HSE run on cassiterite (O₂Sn) (remark: doubtful: it includes the strain energy of another functional's geometry) finished: formation energy = -1.68 eV per atom [lab value: formation enthalpy -138.8 kcal/mol (rutile)]
GGA-PBEsol run on Br₂CsF₄HfRb (#8), 1 + 1 superlattice finished: volume = 26.4 Å³ per atom
r²SCAN run on LiSe₂Sm (#166) finished: net magnetic moment = 1.25 μB per atom
HSE run on Co₂CuMo₄Ni (#25), 1 + 1 superlattice finished: computed band gap = 0.00 eV
HSE run on Al₂BiP (#166) (remark: doubtful: it includes the strain energy of another functional's geometry) finished: formation energy = -0.09 eV per atom
r²SCAN+D3(BJ) run on NiO₂, 2D sheet, two layers, turned 180°, O over O finished: electron affinity = 6.99 eV
PET-OMAD-S (machine-learned potential) run on Ag₂Au₂Pd (#59), 2 + 2 superlattice finished: volume = 16.3 Å³ per atom
GGA-PBEsol run on HfIr₂Ti (#123), 1 + 1 superlattice finished: density of states within about 0.4 eV of the Fermi level = 0.872 states/eV per atom
DFT-LDA run on Heusler Co₂MnSi (#225) finished: net magnetic moment = 1.25 μB per atom [lab value: saturation moment per atom 1.25 μB (L2_1 Heusler)]
GGA-PBEsol run on SnGeSe4 (P2221), 2 + 2 superlattice finished: bulk modulus = 15 GPa
r²SCAN+SOC run on A15 Nb₃Te finished: volume = 18.3 Å³ per atom
r²SCAN run on Ba₂OTe (#129) finished: formation energy = -2.51 eV per atom
r²SCAN+D3(BJ) run on HNbSe₂ (#160) finished: bulk modulus = 54 GPa
HSEsol run on GeO₄Ti (#113), 2 + 2 superlattice finished: onset of strong absorption (10 per μm) = 4.479 eV, reflectance at 589 nm = 15.05 %, refractive index at 589 nm = 2.268, extinction coefficient at 589 nm = 0.000, refractive index at 193 nm = 1.795, extinction coefficient at 193 nm = 0.939
MACE-MPA-0 (machine-learned potential) run on HLaO (#216) finished: volume = 14.9 Å³ per atom
r²SCAN run on TiIr (P4/mmm) finished: volume = 14.9 Å³ per atom [lab value: volume 14.74 Å³/atom (diffraction)]
r²SCAN+D3(BJ) run on GaInSe₂, 2D sheet, two layers, parallel, Se over Se (remark: doubtful) finished: electron affinity = 4.07 eV
HSE run on NiRhSb₂Sr (#129) finished: computed band gap = 0.00 eV
GGA-PBEsol run on TiWMn (I4mm) finished: computed band gap = 0.00 eV
DFT-LDA run on InSb₂ (#191) finished: volume = 26.7 Å³ per atom
rev-vdW-DF2 run on WVS4 (Cmm2) finished: formation energy = -0.99 eV per atom
optB88-vdW run on tetragonal BCr finished: density of states within about 0.4 eV of the Fermi level = 0.636 states/eV per atom
PBEsol+SOC run on As₂Eu₄O (#139) finished: density of states within about 0.4 eV of the Fermi level = 2.196 states/eV per atom, largest spin moment on one atom = 6.607 μB, largest orbital moment on one atom, in size = 0.301 μB
r²SCAN run on Ag₂CaGe₂ (#139) finished: formation energy = -0.33 eV per atom